| crystal | space group | system | measured | theory | remark | result |
|---|---|---|---|---|---|---|
| HfMnAu$_{6}$ intermetallic | C2/m | [010] axis strained uniaxially by +2.4% | - | r²SCAN | - | volume per atom 17.6 Å³/atom |
| Ca2PbCl6 | P-31m | - | - | LDA | - | calculated band gap E$_{g}$ 3.82 eV |
| MnFeCo$_{6}$ intermetallic | Cmmm | - | - | HSE06 | - | net magnetic moment μ 2.22 μB/atom |
| LaAsSb | P4/nmm | - | - | PBEsol | - | heat of formation -0.92 eV per atom |
| TiNi$_{2}$Al$_{5}$ intermetallic | I4/mmm | - | - | PBEsol | - | heat of formation -0.56 eV per atom |
| Ni$_{6}$PdCo intermetallic | P4/mmm | - | - | PBEsol | - | D$_{calc}$ 9.793 g cm⁻³; mean nearest-neighbour distance 2.448 Å; a-axis length 5.012 Å; lattice constant c 3.494 Å; mean Pd-site bond distance (CN = 12) 2.525 Å |
| Fe5Pt4Ni | P4/mmm | - | - | PBEsol+SOC | - | DOS near E$_{F}$ (about ±0.2 eV) 0.771 states/eV per atom; maximum site-projected spin moment 2.868 Bohr magnetons; largest orbital moment magnitude on any atom 0.067 Bohr magnetons |
| PdAuGa2 | P4/mmm | - | - | r²SCAN | - | calculated band gap E$_{g}$ 0.00 eV |
| magnesium cobalt palladium boride MgCoPd$_{2}$B | P4/mmm | - | - | HSE06 | - | heat of formation -0.28 eV per atom |
| LaZnAl$_{2}$Sn intermetallic | I4mm | - | - | vdW-DF-C09 | - | volume per atom 21.8 Å³/atom |
| C$_{8}$H$_{6}$N$_{2}$O$_{2}$S$_{4}$ | P-1 | under an applied pressure of 1 GPa | - | r2SCAN+D3(BJ) | doubtful: the cell isn't fully relaxed | effective mass of electrons 0.85 mₑ |
| monoclinic calcium acetylide-III | - | - | - | HSE06 | - | effective mass of electrons 0.49 mₑ |
| Nb3MnFe2 | P4/mmm | - | - | PET-OMat-S (machine-learned potential) | - | heat of formation -0.06 eV per atom |
| HfTi$_{2}$Zn$_{2}$Al$_{2}$ intermetallic | C2/m | - | - | r²SCAN | - | heat of formation -0.35 eV per atom |
| Hg$_{2}$PoTe | P4/mmm | [110] axis strained uniaxially by +1% | - | PET-MAD-S 1.6 (machine-learned potential) | - | strain energy per atom 0.428 meV/atom; axial stress under uniaxial loading (tensile positive) 0.422 GPa |
| bismuth tin antimonide Bi$_{2}$Sn$_{3}$Sb$_{6}$ | R3m | under an applied pressure of 0.5 GPa | - | PBEsol | - | volume per atom 29.5 Å³/atom |
| C$_{6}$H$_{8}$Cl$_{6}$Cu$_{2}$N$_{4}$ | P-1 | -2.4% isotropic strain within the (001) plane | - | r2SCAN+D3(BJ) | not the ground state | net magnetic moment μ 0.08 μB/atom |
| Ti4InSn | P-6m2 | - | - | r²SCAN | - | calculated band gap E$_{g}$ 0.00 eV |
| potassium lithium phosphide K$_{2}$LiP | Cmcm | - | - | WC | - | calculated minimum direct band gap 1.159 eV |
| Nb$_{3}$Ir intermetallic | Pm-3n | +2.4% isotropic strain within the (111) plane | unstrained Nb3Ir (Pm-3n): volume = 16.89 Å³/atom (diffraction) | PBEsol | - | volume per atom 17.0 Å³/atom |
| ordered Cd$_{0.75}$Hg$_{0.25}$S$_{0.5}$Se$_{0.5}$ | R3m | +1.6% isotropic strain within the (11-20) plane | - | HSE06 | - | volume per atom 27.8 Å³/atom |
| hafnium molybdenum nitride Hf$_{3}$Mo$_{4}$N$_{7}$ | C2/m | - | - | r²SCAN | - | heat of formation -0.99 eV per atom |
| LiBGeO$_{4}$ | I-4 | -0.5% isotropic strain within the (110) plane | - | HSE06@PBE | - | calculated band gap E$_{g}$ 6.70 eV |
| CuIn3Sb3 | Fmm2 | - | - | PBEsol | - | DOS near E$_{F}$ (about ±0.2 eV) 0.508 states/eV per atom |